Computed values

Task: estimate the PW91 result for wurtzite copper monochloride (biaxially strained by +1% in the (0001) plane).
Answer: volume 21 Å3/atom
Measurements on unstrained CuCl (P63mc) find a volume of 21.25 Å³/atom (diffraction).

Task: estimate the r2SCAN result for MgMnN3Zn (Cc) (ferromagnetically ordered).
Answer: highest spin moment of any atom 1.957 μ_B

Task: estimate the r2SCAN result for AlAsGa2P2 (P3m1).
Answer: crystal density 3.967 g/cc, ⟨dNN⟩ 2.380 Å, cell parameter a 3.912 Å, unit cell dimension c 9.578 Å and average Ga-site bond length (4 nearest neighbors) 2.403 Å

Q: What does AM05 give for SnPbO3 (Amm2) (-3.6% biaxial strain in the (001) plane)?
A: The electron band mass is 0.26 m_0.

Q: What does r2SCAN give for CoCd3O4 (Pm) (remark: doubtful)?
A: The N(E) within ~0.4 eV of EF is 0.192 states/eV per atom.

Task: estimate the r2SCAN+rVV10 result for Mo3O12Re (Pm).
Answer: volume 12 Å3/atom

Task: estimate the PBEsol result for HMnTa (Amm2).
Answer: crystal density 12.85 g/cc, ⟨dNN⟩ 1.864 Å, cell parameter a 4.165 Å, unit-cell parameter b 3.367 Å, unit cell dimension c 4.366 Å and average Mn-site bond length (3 nearest neighbors) 1.739 Å

Q: What does vdW-DF-cx give for TaMo3As4 (Cmc21) (+6.75% shear strain between [001] and [010])?
A: The calculated Eg is 0.0 eV.

Task: estimate the PBE result for CoFe2Ni (P4/mmm).
Answer: N(E) within ~0.2 eV of EF 1.221 states/eV per atom, average Fermi velocity 2.394 10⁵ m/s, spin polarization around the Fermi energy -75.48 % and highest spin moment of any atom 2.743 μ_B

Q: What does PBEsol give for AlBi2O6Ru (R3) (same cell size and shape as Bi2RuFeO6)?
A: The magnetic moment per atom is 0.1 μB per atom.

Q: What does PBEsol give for ordered Sc0.75Al0.25N (Pmmm) (biaxially strained by -0.75% in the (100) plane) (remark: without LO-TO splitting)?
A: The top zone-centre optical mode is 685 1/cm.

Task: estimate the MACE-MPA-0 (machine-learned potential) result for NbVCSi (P4/mmm).
Answer: ΔHf 0.0 eV per atom

Q: What does PBE+D3(BJ) give for AsSb3Se3Te3 (Cm)?
A: The cell parameter a is 14.35 Å, the unit-cell parameter b is 4.031 Å, the unit cell dimension c is 9.824 Å, the crystal density is 6.204 g/cc, the ⟨dNN⟩ is 2.707 Å and the conventional-cell β is 93.41 degrees.

Q: What does PET-OMat-S (machine-learned potential) give for AuCuSn2 (Pmma)?
A: The lowest optical phonon frequency at Γ (imaginary shown as negative) is 31.81 1/cm.

Q: What does PBE give for C2Ge2Si3Zr (R3m) (8 GPa)?
A: The N(E) within ~0.2 eV of EF is 0.345 states/eV per atom.

Task: estimate the PBEsol result for ordered In0.5Ga0.5N (Pmc21).
Answer: mh* (harmonic average over directions) 0.179 m_0

Task: estimate the HSE06@PBE result for Sr2ZrHfO6 (P4/mmm).
Answer: calculated Eg 5.3 eV

Q: What does LDA give for HfO6Sn2 (P-3m1)?
A: The mh* (harmonic average over directions) is 1.319 m_0.

Q: What does PET-OMAD-S (machine-learned potential) give for AlMo2N6Zr3 (P3m1) (under uniaxial strain of -3% in the [0001] direction)?
A: The volume is 11 Å3/atom.

Task: estimate the PBEsol result for CaHfO6PbSr (F-43m) (remark: doubtful).
Answer: mh* (harmonic average over directions) 1.222 m_0

Q: What does LDA give for S6Sn2V (P-3m1) (under uniaxial strain of -1% in the [11-20] direction)?
A: The magnetic moment per atom is 0.1 μB per atom.

Task: estimate the r2SCAN result for NbSe4Ti (Cmmm).
Answer: density of states at the Fermi level 0.517 states/eV per atom

Q: What does SCAN give for Nb2S5 (P2/m) (at 4 GPa)?
A: The N(E) within ~0.2 eV of EF is 0.509 states/eV per atom.

Task: estimate the r2SCAN result for CHfNTi (Pm).
Answer: shortest Hf nearest-neighbour distance 2.190 Å and longest center-to-vertex distance in the Hf coordination polyhedron 2.293 Å

Task: estimate the PET-OMat-S (machine-learned potential) result for BaScIr6Si4 (P6/mmm).
Answer: volume 17 Å3/atom

Task: estimate the PBEsol result for Sn2SSe2Te (P3m1).
Answer: calculated Eg 0.0 eV

Task: estimate the PBEsol result for B33 CuZr.
Answer: cell parameter a 3.186 Å, unit-cell parameter b 10.39 Å, unit cell dimension c 4.086 Å, crystal density 7.597 g/cc, ⟨dNN⟩ 2.619 Å and shortest Zr nearest-neighbour distance 2.726 Å
Measurements on CuZr (amorphous, metallic glass) find a density of 7.33 g/cm³.

Q: What does rVV10 give for 2H-tungsten(IV) sulfide (P63/mmc) (biaxially strained by +1.5% in the (0001) plane)?
A: The lattice strain Δd/d0 of the (0001) planes is -0.658 %.

Q: What does rigid-ion Morse (force field) give for MgSiO3 (magnesium metasilicate) (C2/m) (under biaxial strain of +3% in the (100) plane, other dimensions fixed)?
A: The energy difference ΔE with respect to the unstrained lattice is 22.06 meV atom⁻¹ and the average in-plane stress (tensile positive) is 10.72 GPa.

Q: What does r2SCAN give for austenitic GaMnNi2 (under uniaxial strain of +1.5% in the [111] direction)?
A: The N(E) within ~0.2 eV of EF is 0.682 states/eV per atom, the average Fermi velocity is 4.319 10⁵ m/s, the spin polarization around the Fermi energy is -48.42 % and the highest spin moment of any atom is 3.708 μ_B.
In the lab, unstrained GaMnNi2 (Fm-3m) shows an ordered moment of 3.05 μB (for Mn, 220 K, powder neutron diffraction).

Q: What does PBEsol give for ordered Sr0.5Ba0.5HfO3 (P4/mmm) (remark: doubtful)?
A: The mh* (harmonic average over directions) is 1.214 m_0.

Task: estimate the SevenNet-l3i5 (machine-learned potential) result for Ni3Pd (Pmmn).
Answer: arithmetic mean of the Voigt and Reuss shear moduli 53.33 GPa, E_VRH 146.4 GPa, total-energy difference E − E_Fm-3m -82.01 meV atom⁻¹, Poisson's ratio νH in the Hill approximation 0.373, longitudinal sound speed in the polycrystalline material 5.206 km s⁻¹ and transverse sound velocity vt of the polycrystalline aggregate 2.343 km s⁻¹